GW (G₀W₀@r2SCAN) gives cubic barium stannate (Pm$\bar{3}$m, cubic) a calculated bandgap of 2.97 eV. As measured, it has a band gap of 3.1 eV (perovskite).
HSE06 gives double perovskite Cs$_{2}$AgInF$_{6}$ (Fm$\bar{3}$m, cubic) a calculated bandgap of 4.09 eV.
r2SCAN+rVV10 gives K$_{2}$MoSe$_{4}$ (Pnma, orthorhombic) a calculated bandgap of 0.95 eV.
PBEsol predicts that Na$_{4}$Au$_{3}$ (I$\bar{4}$3d, cubic) has a calculated bandgap of 0.00 eV.
DD-r2SCANH with spin-orbit coupling predicts that LiInGeS4 (I-4) has a calculated bandgap of 4.00 eV.
r2SCANh gives BaCuAs (P6$_{3}$/mmc, hexagonal) a calculated bandgap of 0.34 eV.
HSE06 gives GeBrCl$_{4}$ (P$\bar{3}$, trigonal) a calculated bandgap of 2.42 eV.
HSE06 gives LiAlSi$_{2}$S$_{6}$ (Fdd2, orthorhombic) a calculated bandgap of 4.13 eV.
r2SCAN predicts that LaZn$_{2}$P$_{2}$ (P$\bar{3}$m1, trigonal) has a calculated bandgap of 0.00 eV.
HSE06 gives rubidium hexafluorobismuthate (R$\bar{3}$, rhombohedral) a calculated bandgap of 5.32 eV.
r2SCAN+rVV10 predicts that zirconium silicon selenide (P4/nmm, tetragonal) has a calculated bandgap of 0.00 eV.
r2SCAN+rVV10 predicts that CaAgTeF (P4/nmm, tetragonal) has a calculated bandgap of 1.87 eV.
r2SCAN+rVV10 predicts that RbSe (P$\bar{6}$2m, hexagonal) has a calculated bandgap of 1.18 eV.
HSE06 predicts that CuBe$_{2}$AlTe$_{4}$ (I$\bar{4}$, tetragonal) has a calculated bandgap of 2.38 eV.
r2SCAN predicts that WMoSe4 (P-6m2) has a calculated bandgap of 1.31 eV. Measurements on Mo0.5W0.5Se2 (monolayer, P63/mmc) find an optical gap of 1.57 eV (monolayer, 300 K, photoluminescence).
r2SCAN predicts that LuMgNiIn4 (P4/mmm) has a calculated bandgap of 0.00 eV.
HSE06 gives KIBr$_{2}$ (P4/mmm, tetragonal) a calculated bandgap of 1.68 eV.
HSE06 predicts that xenotime-type lutetium arsenate has a calculated bandgap of 6.02 eV.
HSE06 gives Hg$_{3}$Sb$_{2}$F$_{12}$ (P$\bar{1}$, triclinic) a calculated bandgap of 2.85 eV.
r2SCAN+rVV10 gives RbGaTe$_{2}$ (I4/mcm, tetragonal) a calculated bandgap of 1.10 eV.
HSE06 predicts that MgPtO$_{3}$ (R3c, rhombohedral) has a calculated bandgap of 2.82 eV.
HSE06 predicts that Si$_{2}$H$_{2}$BrCl (Pm, monoclinic) has a calculated bandgap of 3.43 eV.
HSE06 predicts that sodium bromite (P2$_{1}$/c, monoclinic) has a calculated bandgap of 3.64 eV.
r2SCAN+rVV10 predicts that BaGeI$_{4}$ (P2/c, monoclinic) has a calculated bandgap of 2.87 eV.
an optimally tuned hybrid with spin-orbit coupling gives BaPbSi$_{2}$O$_{6}$ (Cmcm, orthorhombic) a calculated bandgap of 6.14 eV.
G0W0 with spin-orbit coupling predicts that wurtzite magnesium telluride has a calculated bandgap of 3.88 eV. As measured, it has a band gap of 3.49 eV (β, wurtzite, direct).
optB86b-vdW gives IrF4 (Fdd2) a calculated bandgap of 0.00 eV.
r2SCAN+rVV10 gives Ca$_{2}$MgP$_{2}$ (Cmc2$_{1}$, orthorhombic) a calculated bandgap of 1.70 eV.
HSE06 gives Li$_{3}$Sr$_{2}$I$_{7}$ (C2/m, monoclinic) a calculated bandgap of 4.26 eV.
DD-r2SCANH with spin-orbit coupling gives Ge$_{3}$SeS$_{2}$ (Cmc2$_{1}$, orthorhombic) a calculated bandgap of 1.69 eV.
G0W0 with spin-orbit coupling predicts that PbBOF$_{3}$ (P2$_{1}$, monoclinic) has a calculated bandgap of 6.76 eV.
HSE06 predicts that Li$_{2}$Be$_{2}$SiTe$_{5}$ (Imm2, orthorhombic) has a calculated bandgap of 1.07 eV.